formula; space group; functional; remark; result; experimental value
GGG garnet; -; BEEF-vdW; -; cell length a 12.565 angstrom; a = 12.376 Å (garnet, flux grown)
monoclinic Cu2GeS3; Cc; LAK; -; "cell length a 6.538 angstrom; b 11.434 angstrom; c 6.554 angstrom; angle between the a and c axes 108.89 °"; a = 6.439, b = 11.307, c = 6.42 Å (polycrystal, powder XRD, on the paper's own axes)
rhombohedral caesium germanium bromide; R3m; BEEF-vdW; -; "cell length a 8.169 angstrom; c 10.508 angstrom"; a = 7.905, c = 9.976 Å (powder X-ray diffraction)
P-phase sodium niobium oxide; Pbcm; r2SCAN+rVV10; -; "cell length a 5.480 angstrom; b 5.555 angstrom; c 15.412 angstrom"; a = 5.503, b = 5.568, c = 15.516 Å (diffraction, on the paper's own axes)
CuCsS6; P-1; r2SCAN+D3; -; "cell length a 7.120 angstrom; b 10.649 angstrom; c 11.135 angstrom; interaxial angle alpha 74.37 °; angle between the a and c axes 85.75 °; unit cell angle ∠(a, b) 78.34 °"; -
Cu3KS2; C2/m; PBEsol; -; "cell length a 14.352 angstrom; b 3.823 angstrom; c 8.164 angstrom; angle between the a and c axes 113.04 °"; a = 14.773, b = 3.946, c = 8.182 Å (single crystal, X-ray diffraction, on the paper's own axes)
VAgK2S4; Fddd; BLYP; -; "cell length a 5.979 angstrom; b 13.627 angstrom; c 23.225 angstrom"; a = 5.807, b = 12.939, c = 22.296 Å (diffraction, on the paper's own axes)
CsCl-type IrLu; -; r2SCAN0; -; cell length a 3.333 angstrom; a = 3.33 Å (diffraction)
SbAs; R3m; r²SCAN; -; "cell length a 4.060 angstrom; c 11.230 angstrom"; a = 4.066, c = 10.889 Å (single crystal, 295 K, single-crystal X-ray diffraction)
fluorapatite (pentacalcium fluoride triphosphate); -; PBE+D3; -; "cell length a 9.393 angstrom; c 6.867 angstrom"; a = 9.367, c = 6.884 Å (fluorapatite, synthetic)
Hg3Tl2Se4; C2/c; HSE06; -; "cell length a 12.570 angstrom; b 6.890 angstrom; c 14.025 angstrom; angle between the a and c axes 112.59 °"; -
Pb2VO8Se2Cl; P2_1; revPBE; it relaxed far from the starting structure; "cell length a 9.077 angstrom; b 5.462 angstrom; c 12.015 angstrom; angle between the a and c axes 115.34 °"; a = 8.333, b = 5.317, c = 10.71 Å (single crystal, 293 K, single-crystal X-ray diffraction, on the paper's own axes)
Cd6Yb; I23; PBEsol; -; cell length a 15.416 angstrom; a = 15.638 Å (diffraction)
nickel(II) carbonate (NiCO3); R-3c; PBE+D3; D3 may have made this false; "cell length a 4.616 angstrom; c 14.689 angstrom"; a = 4.598, c = 14.723 Å (calcite type, 299 K, X-ray diffraction)
holmium vanadate (HoVO4); I4_1/amd; revTPSS; -; "cell length a 7.123 angstrom; c 6.258 angstrom"; a = 7.123, c = 6.289 Å (zircon, powder XRD)
CdCl2-type cobalt dichloride; R-3m; PBE; -; "cell length a 3.551 angstrom; c 20.013 angstrom"; a = 3.54 Å (CdCl2 type)
dilead trioxide (Pb2O3); P2_1/c; revPBE+D3; -; "cell length a 7.626 angstrom; b 5.708 angstrom; c 7.875 angstrom; angle between the a and c axes 112.95 °"; -
wolframite-type iron(II) tungstate; -; r2SCAN0; -; "cell length a 4.730 angstrom; b 5.687 angstrom; c 4.943 angstrom; angle between the a and c axes 89.77 °"; a = 4.725, b = 5.696, c = 4.95 Å (neutron powder diffraction, on the paper's own axes)
sodium indate (NaInO2); R-3m; BEEF-vdW; -; "cell length a 3.295 angstrom; c 16.611 angstrom"; a = 3.235 Å (rhombohedral delafossite, hexagonal setting)
V2GeC; P6_3/mmc; r2SCAN+rVV10; -; "cell length a 2.993 angstrom; c 12.006 angstrom"; a = 3.003 Å (powder, X-ray diffraction)
α-moly disilicide; I4/mmm; r2SCANh; -; "cell length a 3.193 angstrom; c 7.796 angstrom"; a = 3.19, c = 7.83 Å (C11b)
MgNi3C; Pm-3m; revPBE; -; cell length a 3.843 angstrom; a = 3.806 Å (cubic antiperovskite, powder)
Rb2CuVS4; Fddd; RPBE; -; "cell length a 5.531 angstrom; b 14.178 angstrom; c 25.031 angstrom"; a = 5.448, b = 13.31, c = 23.431 Å (X-ray diffraction, on the paper's own axes)
Ba3Gd2P4S16; Pbcn; HSE06+D3; -; "cell length a 18.854 angstrom; b 10.112 angstrom; c 12.561 angstrom"; a = 19.127, b = 10.28, c = 12.648 Å (293 K, diffraction, on the paper's own axes)
InGdBa2Se5; Cmc2_1; vdW-DF3-opt2; -; "cell length a 4.290 angstrom; b 18.762 angstrom; c 13.241 angstrom"; a = 4.269, b = 18.79, c = 13.269 Å (153 K, diffraction, on the paper's own axes)
YAg2; I4/mmm; r2SCAN+D3; -; "cell length a 3.684 angstrom; c 9.179 angstrom"; a = 3.701, c = 9.201 Å (MoSi2 type)
Tl2TeI6; P21/c; r²SCAN; -; "cell length a 7.861 angstrom; b 8.545 angstrom; c 13.727 angstrom; angle between the a and c axes 124.23 °"; a = 7.765, b = 8.174, c = 13.756 Å (X-ray powder diffraction, on the paper's own axes)
wolframite-type magnesium tungsten oxide; -; RPBE; -; "cell length a 4.789 angstrom; b 5.831 angstrom; c 5.009 angstrom; angle between the a and c axes 90.81 °"; a = 4.688 Å (single crystal, 293 K, single-crystal X-ray diffraction, on the paper's own axes)
Heusler GaNbNi2; -; PBE0; -; cell length a 5.926 angstrom; a = 5.958 Å (Cu2MnAl type)
antifluorite dilithium selenide; -; LDA; -; cell length a 5.848 angstrom; a = 6.017 Å (antifluorite)
Ir2S3; Pbcn; HSE06+D3; -; "cell length a 8.356 angstrom; b 5.945 angstrom; c 6.082 angstrom"; -
α-tricadmium diphosphide; -; AM05; -; "cell length a 8.709 angstrom; c 12.237 angstrom"; a = 8.746, c = 12.28 Å (tetragonal)